Calculated properties

At the DFT-r2SCAN level, CsFeI4 (caesium tetraiodoferrate(III)) (I-4) shows a max. atomic moment of 3.71 μB, a μ0M of 0.00 T and a min(E_non-FM) − EFM of -16 meV per magnetic atom.
At the DFT-r2SCAN level, Mg6AuPb2 intermetallic (P-62m) shows a formation energy with respect to competing phases of 13 meV per atom and a DOS at the Fermi level of 0.29 per eV per atom.
At the DFT-r2SCAN level, Ag2HgZn intermetallic (P4/mmm) shows a formation enthalpy of 0.02 eV atom⁻¹.
According to DFT-PBEsol, the lithium titanium boride Li4TiB4 (P-3m1) has a resistivity ρ at 300 K of 12.7 uOhm cm.
According to r²SCAN+rVV10, Mo2O6·H2O (P-1) has a lowest optic-mode frequency ω_opt,min of 69 cm⁻¹ and a max. Gamma-point phonon frequency (incl. LO/TO splitting) of 3607 cm⁻¹.
At the DFT-PBEsol level, the palladium mercury phosphide Pd5HgP (P4/mmm) shows a resistivity of a square wire of width 8 nm at 300 K of 24.8 uOhm cm.
At the an optimally tuned hybrid with spin-orbit coupling level, the zinc hafnium nitride ZnHfN2 (P3m1) shows a theoretical bandgap of 3.33 eV.
At the DFT-r2SCAN level, the thorium zinc silicide ThZnSi (P6_3/mmc) shows a formation enthalpy of -0.69 eV atom⁻¹.
At the DFT-r2SCAN level, the yttrium nickel copper silicide Y4NiCu3Si4 (P-6m2) shows a solar absorptivity of a planar surface of 44 %, a quasi-static Q_LSPR (−ε1/ε2) at 633 nm of 0.50, a reflectance at 633 nm of 57 %, a reflectance difference between polarizations at 633 nm of 15 points and a ratio of the second-largest to the largest principal plasma energy of 1.
At the a thermal average over PBEsol's bands (fitted to HSE06's, with spin-orbit coupling) level, Mg2Al2Se4S (P-3m1) shows a hole conductivity effective mass (HSE06 bands) of 0.874 m_e.
At the DFT-r2SCAN level, CaMg2 (Fd-3m) shows a magnetic moment of 0.00 μB/atom.
According to vdW-DF-cx, the mercury zinc iodide HgZnI4 (P2_1/m) has a magnetic moment of 0.00 μB/atom.
At the DFT-r2SCAN level, the barium cadmium phosphide BaCd2P2 (P-3m1) shows an electronic part of the relative permittivity (εel) of 10.14.
At the DFT-r2SCAN level, the lithium hydride Li3H2 (R-3m) shows a resistivity ρ at 300 K of 15.0 uOhm cm.
According to PBEsol, at 300 K with vibrations, Fe4ZnB4 (Immm) has a finite-temperature volume V at 300 K (DFT-PBEsol, vibrations included) of 8.50 Å^3/atom.
At the DFT-r2SCAN level, the samarium bismuth vanadium oxide SmBiV2O8 (I-4) shows an electronic part of the relative permittivity (εel) of 5.49, a lowest optic-mode frequency ω_opt,min of 65 cm⁻¹, a max. Gamma-point phonon frequency (incl. LO/TO splitting) of 904 cm⁻¹ and a Reststrahlen band width (Re ε < 0) within 770–1250 cm⁻¹ of 94 cm⁻¹.
At the r²SCAN+rVV10 level, CaZnSi2 (Cmcm) shows a ρ_calc of 3.60 g/cm3, a cohesive energy of 3.75 eV atom⁻¹ and a DOS at the Fermi level of 0.229 per eV per atom.
At the r²SCAN+rVV10 level, the cadmium indium gallium telluride CdInGaTe4 (I-4) shows a volume per atom of 34.0 Å^3/atom.
At the DFT-r2SCAN level, LaTcPO (P4/nmm) (remark: the magnetic order is undecided) shows a magnetic moment of 0.00 μB/atom.
According to r²SCAN+rVV10, Li2ZnCl4 (lithium zinc chloride) (Pmn2_1) has a formation enthalpy of -1.81 eV atom⁻¹.
At the DFT-HSE06 level, the rubidium copper palladium chloride Rb2CuPdCl5 (P4/mmm) shows a formation enthalpy of -1.33 eV atom⁻¹.
At the DFT-r2SCAN level, PaRh3Be intermetallic (Pm-3m) shows a formation enthalpy of -0.76 eV atom⁻¹.
According to DFT-r2SCAN, LuRh3Be2 intermetallic (P6/mmm) has a ρ_calc of 10.10 g/cm3, a formation energy with respect to competing phases of 94 meV per atom, a cohesive energy of 5.39 eV atom⁻¹ and a DOS at the Fermi level of 0.44 per eV per atom.
According to DFT-PBEsol, La2MgTiO6 (P21/m) has an εs of 49.6. In experiments on La2MgTiO6 (P21/c), the static permittivity is 27.6 (powder, microwave resonator).